Calculated properties

r2SCAN predicts that LuNi₅ intermetallic (No. 191) has a bulk modulus of 172 GPa.
r2SCAN predicts that Li₃SbSe₃ (No. 161) has a magnetic moment of 0.00 μB per atom.
HSE06+D3 predicts that CsLu2BiSe6 (Cm) has a magnetic moment of 0.00 μB per atom.
r2SCAN predicts that Er₂CoGe₂ (erbium cobalt germanide) (No. 12) (remark: 4f moments left out) has a magnetic moment of 0.00 μB per atom.
HSEsol gives Cs₂Cu₂TiS₄ (cesium copper titanium sulfide) (No. 132) a calculated band gap of 2.44 eV.
r2SCAN+rVV10 predicts that Ba2Mn3As3F (P4/mmm) has a volume of 22.3 Å³ per atom.
r2SCAN predicts that LiSr2PdH6 (Fm-3m) has a magnetic moment of 0.00 μB per atom.
r2SCAN gives RhGe₅P₃ (No. 1) a magnetic moment of 0.00 μB per atom.
r2SCAN gives RbTl₄Br₅ (rubidium thallium bromide) (No. 156) a density of 5.33 g/cm³, an energy above competing phases of 53 meV/atom and a cohesive energy of 2.70 eV/atom.
r2SCAN predicts that Th₆GaGe₂ (thorium gallium germanide) (No. 140) has a calculated band gap of 0.00 eV.
r2SCAN+U gives Li₄Co₇O₁₄ (lithium cobalt oxide) (No. 12) a magnetic moment of 0.00 μB per atom.
r2SCAN predicts that Tl3Fe3V2O11 (P1) has a volume of 15.8 Å³ per atom.
r2SCAN+rVV10 predicts that Hg2AuTe2I (C2) has a magnetic moment of 0.00 μB per atom.
PBE predicts that Li₂B₂O (No. 166) has a volume of 7.6 Å³ per atom.
r2SCAN+rVV10 gives BiCdTe2Br (C2/m) a density of 6.79 g/cm³, an energy above competing phases of 60 meV/atom and a cohesive energy of 2.57 eV/atom.
PBEsol gives Dy₂SiTe (No. 160) a formation energy of -1.08 eV per atom.
r2SCAN+U gives nickel cobaltite (No. 11) a formation energy of -1.12 eV per atom.
PBE gives BaRu2P2 (I4/mmm) a volume of 20.1 Å³ per atom.
a fit to the RPA's screening (on r2SCAN's bands) predicts that LiAgIn₂Se₄ (lithium silver indium selenide) (No. 82) has an inverse range of the screening of 1.16 Å⁻¹.
r2SCAN predicts that AcTaO₄ (actinium tantalum oxide) (No. 13) has a density of 8.86 g/cm³, an energy above competing phases of 32 meV/atom and a cohesive energy of 7.31 eV/atom.
r2SCAN+rVV10 predicts that pyrite-type osmium ditelluride has a volume of 22.0 Å³ per atom. In the lab, it shows a volume of 21.81 Å³/atom (diffraction).
r2SCAN+D4 gives AgHgOI (I212121) a volume of 24.9 Å³ per atom.
r2SCAN predicts that MnFeP₂ (manganese iron phosphide) (No. 11) has a lead of parallel spins over the best other order of -75 meV per magnetic atom.
r2SCAN+rVV10 predicts that WICl (P-1) (no spin) has a density of 6.99 g/cm³ and a cohesive energy of 4.28 eV/atom.